Simulation summary

Sr2SbI (P63/mmc) was studied in r2SCAN+rVV10, where its density equals 4.46 g cm⁻³ and its cohesive energy equals 3.52 eV/atom.

Nb4O5 (Cmmm) (ISPIN = 1) was studied in DFT (r2SCAN), where its cell volume per atom equals 12.3 Å3/atom. In the lab, Nb4O5 (P42/nmc) shows a volume of 11.83 Å³/atom (diffraction).